formula	space group	system	functional	remark	result	observed
Mg4K2Cs2SbAs3	I4mm	-	PET-OMat-S (machine-learned potential)	without LO-TO splitting	highest optical phonon frequency at Γ 296 cm-1	-
MnCo3B2	Fmm2	-	r²SCAN+rVV10	-	enthalpy of formation -0.30 eV/atom	-
GaCu3Ba2	Pmm2	-	BEEF-vdW	-	enthalpy of formation -0.19 eV/atom	-
B-Ta2O5	C2/c	-1.5% biaxial strain in the (001) plane	PET-OMAD-S (machine-learned potential)	-	cell volume per atom 11.7 Å³ per atom	unstrained Ta2O5 (Pmmm): volume 12.73 Å³/atom (diffraction)
PdFe4Hf	F-43m	-	HSE06	-	enthalpy of formation -0.18 eV/atom	-
CuNaC2	P4/mmm	uniaxially strained by +1% along [100]	r2SCAN	doubtful	mean high-frequency relative permittivity 4.519; mean long-wavelength refractive index 2.126	-
Hg6S5Se	C2/m	-	PBEsol	-	bulk modulus K 79 GPa	-
BaAs2InS4	I222	-	PET-OMat-S (machine-learned potential)	-	enthalpy of formation -0.60 eV/atom	-
cesium auride	P-6m2	-	PBEsol	-	calculated minimum direct band gap 1.869 eV	-
AgZn2InO4	I-42m	-	LDA	without LO-TO splitting	highest optical phonon frequency at Γ 578 cm-1	-
Cu2ScAlSe4	I-42m	+0.5% biaxial strain in the (001) plane	vdW-DF3-opt1	-	calculated E_gap 1.15 eV	-
ZnSrAsF	P4/nmm	-	PBEsol	without LO-TO splitting	highest optical phonon frequency at Γ 293 cm-1	-
CaCl2-type platinum dioxide	-	uniaxially strained by -4.5% along [001]	AM05	-	cell volume per atom 10.6 Å³ per atom	-
Sn2HgMgAs3P	P1	+2.25% biaxial strain parallel to (001)	vdW-DF2	-	cell volume per atom 31.3 Å³ per atom	-
BiMoAs	Cmc2_1	-	vdW-DF3-opt2	-	calculated E_gap 0.00 eV	-
Cd2SnSiBi4	I-4	-	MS0	doubtful: it includes the strain energy of another functional's geometry	enthalpy of formation 0.17 eV/atom	-
silicon carbide	Imm2	under 16 GPa	PBEsol	-	cell volume per atom 10.5 Å³ per atom	SiC (R3m) at ambient pressure: volume 10.33 Å³/atom (diffraction)
LiScAuAl	F-43m	-	HSE06	-	lowest zone-centre optic mode frequency (negative when imaginary) 176.2 cm-1	-
GaCd2CuS4	I-4	lattice fixed to that of CuHg2GaS4	HSE06	-	calculated minimum direct band gap 1.810 eV	-
Mo4ZrTi	F-43m	-	MS2	-	cell volume per atom 17.4 Å³ per atom	-
AlVC2	P3m1	-	HSE06	doubtful: it relaxed to a cell whose proportions differ from the given one's by over 8%	lowest zone-centre optic mode frequency (negative when imaginary) 248.3 cm-1	-
Ga2In5Sb7	I-4m2	-	PET-OMAD-S (machine-learned potential)	-	enthalpy of formation -0.08 eV/atom	-
Ga3In2P3Te3	Pmm2	-	HISS	doubtful	calculated E_gap 0.54 eV	-
niobium pentoxide	C2/m	-	HSE06+BSE	doubtful: a label or description may not fit the structure that was computed	E_b^exc of the direct-exciton ground state 0.633 eV; energy of the first bright exciton 3.502 eV; refractive index at 589 nm including excitonic effects 2.246	Nb2O5 (B, C2/c): refractive index 2.64 (at 632.8 nm)
Mg2LaBiO6	R-3	-	r2SCAN	-	directionally averaged hole effective mass (harmonic mean) 1.921 m_0	-
scandium digermanide	Cmcm	+3.6% uniaxial deformation along [001], cell otherwise fixed	PET-OMAD-S (machine-learned potential)	-	energy relative to the unstrained structure 11.08 meV atom⁻¹; uniaxial stress (tension positive) 5.399 GPa	-
MoNbTiP3	R3	-	r²SCAN+SOC	-	cell volume per atom 15.2 Å³ per atom	-
Sn3GeS6Se2	P3m1	-	r²SCAN+rVV10	-	directionally averaged hole effective mass (harmonic mean) 0.524 m_0	-
GaMnHf	I4mm	-	HSE06	-	enthalpy of formation 0.31 eV/atom	-
silver indium sulfide	Pmn2_1	-	r2SCAN	-	enthalpy of formation -0.51 eV/atom	-
Ga4Nb3Ta	Cm	-	r²SCAN+SOC	-	calculated E_gap 0.00 eV	-
GeN	Pnnm	-	HSE06	-	calculated E_gap 2.01 eV	-